First-principles data

DFT (PBEsol) gives Tl2SeBr6 in Fm-3m, cubic a lowest Γ-point phonon frequency excluding acoustic modes (imaginary reported as negative) of -29.04 cm⁻¹.
DFT (PBEsol) predicts that ZrB2 in P6/mmm, hexagonal (constrained to the TaB2 lattice) has a mean nearest-neighbor separation of 1.997 Å and a mean Zr-site bond distance (CN = 12) of 2.425 Å.
PET-OMat-S (machine-learned potential) predicts that Zr2CrSi6 in C222 has a polycrystalline shear modulus in the Voigt-Reuss-Hill approximation of 84.91 GPa, a polycrystalline Young's modulus (Hill) of 209.4 GPa, a Hill-averaged Poisson ratio of 0.233, a polycrystalline longitudinal sound velocity of 7.038 km s⁻¹, a transverse elastic wave velocity in the polycrystal of 4.151 km s⁻¹ and a Debye temperature from elastic constants of 554.2 K.
DFT (PBE) gives CrNiTe2 in P-3m1 a magnetic moment of 0.66 μB/atom.
DFT (PBEsol) predicts that BiTlSe2 in R-3m, rhombohedral (biaxial ε_∥ = -1.2%, (0001) plane) has a lattice constant a of 4.190 Å, a c-axis lattice parameter of 22.48 Å, a theoretical density of 8.327 g/cm3, a mean nearest-neighbor separation of 3.002 Å, a d_min(Tl–first shell) of 3.188 Å and a longest Tl–X distance (X = first-shell neighbor) of 3.188 Å. Experiment gives unstrained BiTlSe2 (rhombohedral, R-3m) a = 4.24, c = 22.33 Å (hexagonal axes).
DFT (PBE) gives AlGa6N7 in C2/m, monoclinic (constrained to the Sc6AlN7 lattice) a mean nearest-neighbor separation of 2.095 Å and a mean Ga-site bond distance (CN = 6) of 2.247 Å.
SevenNet-l3i5 (machine-learned potential) predicts that CoPd2NiAl4 in I4mm has a single-crystal elastic constant C44 of 54.18 GPa, a Hill-averaged Poisson ratio of 0.401, a polycrystalline longitudinal sound velocity of 5.298 km s⁻¹, a transverse elastic wave velocity in the polycrystal of 2.152 km s⁻¹ and a Debye temperature from elastic constants of 306.4 K.
GFN1-xTB (tight binding) predicts that hexagonal GaN (biaxial ε_∥ = +2%, (0001) plane) has a volume per atom of 13.4 Å³ per atom. As measured, unstrained GaN (P63mc) has a volume of 11.52 Å³/atom (diffraction).
MACE-MPA-0 (machine-learned potential) predicts that Mg5ZnO6 in Cm has a volume per atom of 11.3 Å³ per atom.
HSE06@PBE gives HfS3 in P2_1/m, monoclinic (under uniaxial strain of -3% in the [001] direction) a theoretical smallest valence-to-conduction band gap at the same k-point of 1.972 eV. In the lab, HfS3 (monoclinic ZrSe3-type, P21/m) shows a smallest direct gap of 2.3 eV (nanostructure, UV-vis-NIR absorption).
DFT (PBE) predicts that zircon-type HfSiO4 (under uniaxial strain of +2.4% in the [100] direction) (remark: without LO-TO splitting) has a highest phonon wavenumber at q = 0 (without LO–TO splitting) of 968 cm⁻¹. In the lab, unstrained HfSiO4 (I41/amd) shows a highest zone-centre phonon of 1022 cm⁻¹ (powder, Raman spectroscopy).
WC predicts that In4PAs3 in Pmm2, orthorhombic (remark: doubtful: it includes the strain energy of another functional's geometry) has a formation energy from the elements of -0.20 eV atom⁻¹.